r²SCAN+rVV10 gives BC₂Sc₂ (#139) a mean atomic volume of 12 Å³/atom.
PBEsol predicts that Ca3Sb2 (P-3m1) has an elastic stiffness constant C13 of 29.23 GPa, an elastic stiffness constant C33 of 35.60 GPa, an elastic stiffness constant C44 of 24.50 GPa, a Poisson's ratio (Hill) of 0.301, a polycrystalline longitudinal elastic wave velocity v_l of 3.926 km s⁻¹ and a polycrystalline transverse sound velocity of 2.096 km s⁻¹.
As measured, CoSbTi (F-43m) has a highest zone-centre phonon of 264 cm⁻¹ (half-Heusler, 300 K, Raman spectroscopy). PET-OMAD-S (machine-learned potential) predicts that half-Heusler CoSbTi (remark: without LO-TO splitting) has an ω_max(Γ) of 248 cm⁻¹.
PBEsol predicts that AgPdSn2 (P-3m1) (on the lattice of AgCuSn2) has a mean nearest-neighbour distance of 2.683 Å and an average Pd-site bond length (8 nearest neighbors) of 2.699 Å.
In the lab, AgInS2 (I-42d) shows a band gap of 1.9 eV (chalcopyrite, direct, at unspecified low temperature, electroreflectance). PBE gives chalcopyrite AgInS₂ a calculated minimum vertical band gap of 0.328 eV.
PBE gives AlB₂N₂P (#156) a formation energy from the elements of -0.6 eV per atom.
PBE predicts that SrCa (P4/mmm) has a ΔE_mix vs. Fm-3m Ca and Fm-3m Sr of 17.16 meV atom⁻¹.
Measurements on MgO (Fm-3m) at ambient pressure find a shear modulus of 131 GPa and a C12 of 96 GPa. Measurements on MgO (rock-salt, Fm-3m) at ambient pressure find a Young's modulus of 300 GPa and a C11 of 289 GPa. PBE gives rock-salt MgO (under 1.5 GPa) a hole effective mass (harmonic mean over directions) of 0.853 mₑ, a shear modulus (VRH average) of 124.1 GPa, an E_Hill of 295.5 GPa, an elastic stiffness constant C11 of 289.9 GPa and an elastic stiffness constant C12 of 93.61 GPa.
LDA predicts that N₂NaSb (#166) has a hole effective mass (harmonic mean over directions) of 1.731 mₑ.
In experiments on unstrained SrSe (NaCl type, Fm-3m), the smallest direct gap is 4.47 eV (single crystal, 2 K, direct gap at X point). LDA predicts that rock-salt SrSe (Fm-3m) (-0.8% uniaxial strain along [110]) has a calculated minimum vertical band gap of 2.721 eV.
Experiment gives Nb (Im-3m) a density of 8.57 g/cm³ (at STP) and a = 3.294 Å. PBEsol predicts that Nb (#229) has a ρ_calc of 8.835 g/cm³, a mean nearest-neighbour distance of 2.831 Å, an a-axis lattice constant of 3.269 Å and an average Nb-site bond length (8 nearest neighbors) of 2.831 Å.
PBEsol predicts that AlPPt₅ (#123) (keeping the Pt₅InP lattice) has an electronic DOS in a window of about ±0.2 eV centered on the Fermi energy of 0.168 states/eV per atom.
optB88-vdW predicts that TiRu3Al2 (P-3m1) has a mean atomic volume of 14 Å³/atom.
PBEsol predicts that C15 CaNi2 (Fd-3m) (on the lattice of YNi2) has an electronic DOS in a window of about ±0.2 eV centered on the Fermi energy of 0.899 states/eV per atom, a maximum atom-resolved spin moment of 0.000 Bohr magnetons, an orientationally averaged unscreened plasma frequency of 3.217 eV and a product of resistivity and electron mean free path, averaged over directions of 11.75 10⁻¹⁶ Ω m².
PBEsol predicts that Tl2SiF6 (Fm-3m) has a hole effective mass (harmonic mean over directions) of 1.109 mₑ, a shear modulus (VRH average) of 6.22 GPa, an E_Hill of 17.23 GPa, an elastic stiffness constant C11 of 33.64 GPa and an elastic stiffness constant C12 of 20.40 GPa.
optB88-vdW predicts that MgPd (#221) (keeping the MgAu lattice) has a bulk modulus K of 57 GPa.
r2SCAN gives AlNbCP (P3m1) a ρλ figure of merit for basal-plane transport of 21.36 10⁻¹⁶ Ω m² and a ρλ along the c-axis of 10.51 10⁻¹⁶ Ω m².
PET-OMAD-S (machine-learned potential) predicts that AsLiMg (#216) has a mean atomic volume of 19 Å³/atom.
GLLB-SC predicts that cubic perovskite Br₃CaCs has an effective mass of electrons of 0.37 mₑ.
MACE-MPA-0 (machine-learned potential) predicts that NNaOSi (#160) has a formation energy from the elements of -0.7 eV per atom.
PBEsol predicts that Ni₂Si₂Zr (#69) has a polycrystalline transverse sound velocity of 3.681 km s⁻¹ and a Θ_D (elastic) of 514.6 K.
PBEsol gives CNZr₂ (#123) a bulk modulus K of 254 GPa.
In experiments on La2O2S (P-3m1), a = 4.052, c = 6.941 Å (Ce2O2S type) and the density is 5.77 g/cm³. PBEsol gives hexagonal La₂O₂S an a-axis lattice constant of 4.016 Å, a lattice parameter c of 6.872 Å, a ρ_calc of 5.916 g/cm³, a mean nearest-neighbour distance of 2.520 Å, a shortest S–neighbor distance in the first coordination shell of 3.011 Å and a distance from sulfur to the furthest atom in its first coordination sphere of 3.011 Å.
As measured, Pd (Fm-3m) at ambient pressure has a band gap of 0 eV (a metal, no gap). WC predicts that Pd (Fm-3m) (at 6 GPa) has a calculated bandgap energy of 0.0 eV.